Simulation summary

Sr2TiOsO6 (space group Fm-3m, #225) | PET-OMat-S (machine-learned potential) | volume: 12.5 Å³ per atom
B5AlP5As (space group P3m1), -3% uniaxial strain along [11-20] | GGA-PBEsol | volume: 12.8 Å³ per atom
InGa3P3Sb (space group P3m1, #156) | r²SCAN | volume: 23.7 Å³ per atom
Ba2Li6In (space group P-3m1, #164), under uniaxial strain of -1.5% in the [0001] direction | HSE | volume: 29.2 Å³ per atom
GeSeTe (space group Immm, #71) | HSE06+D3(BJ) | volume: 28.3 Å³ per atom
Mg2Cd3S5 (space group I-4m2, #119) | mBEEF | volume: 24.4 Å³ per atom
Ta3Cr5 (space group Cmmm, #65) | PET-OMat-S (machine-learned potential) | volume: 14.1 Å³ per atom
Ba2SrCaP2O (space group Cmcm) | SevenNet-0 (machine-learned potential) | volume: 27.3 Å³ per atom
Al4B3P3As4 (space group R3m, #160), under uniaxial strain of +1.5% in the [0001] direction | GGA-PBEsol | volume: 18.0 Å³ per atom
Mg2Zn5O7 (space group Imm2, #44) | PET-OMat-S (machine-learned potential) | volume: 12.3 Å³ per atom
Hf2RuIr (space group Fm-3m) | LDA | volume: 16.4 Å³ per atom
CsGeO6Br (space group P312, #149) | MACE-MPA-0 (machine-learned potential) | volume: 16.8 Å³ per atom
KAg2PCl6 (space group R3, #146), +3% biaxial strain parallel to (0001) | GGA-PBEsol | volume: 27.0 Å³ per atom
RhNi3Al4 (space group P4/mmm, #123) | SevenNet-0 (machine-learned potential) | volume: 12.5 Å³ per atom
Cs3CrO8 (space group I-42m, #121) | PET-OMat-S (machine-learned potential) | volume: 19.3 Å³ per atom
RbLiCrO4 (space group P31c, #159) | GGA-PBEsol | volume: 16.3 Å³ per atom [observed: RbLiCrO4 (P63): volume 16.89 Å³/atom (diffraction)]
LiSb3O4Br2 (space group Amm2, #38), +1% biaxial strain parallel to (100) | GGA-PBEsol | volume: 17.5 Å³ per atom
TaW3Pt2 (space group Cmmm, #65) | LDA | volume: 15.4 Å³ per atom
Zn3SiO (space group Imma, #74) | r²SCAN | volume: 14.6 Å³ per atom
AsTe2 (space group C2/m, #12) | rev-vdW-DF2 | volume: 30.7 Å³ per atom
Ti2Fe (space group I4/mmm, #139) | PET-OMat-S (machine-learned potential) | volume: 14.1 Å³ per atom
In2Al3AsP4 (space group R3m, #160), +0.8% biaxial strain parallel to (0001) | r²SCAN | volume: 23.3 Å³ per atom
C6H5FN2 (space group P-1, #2) | HSE06+D3 | volume: 10.4 Å³ per atom
Zr8Co3Cu (space group C222), -0.5% biaxial strain in the (010) plane | GGA-PBEsol | volume: 17.7 Å³ per atom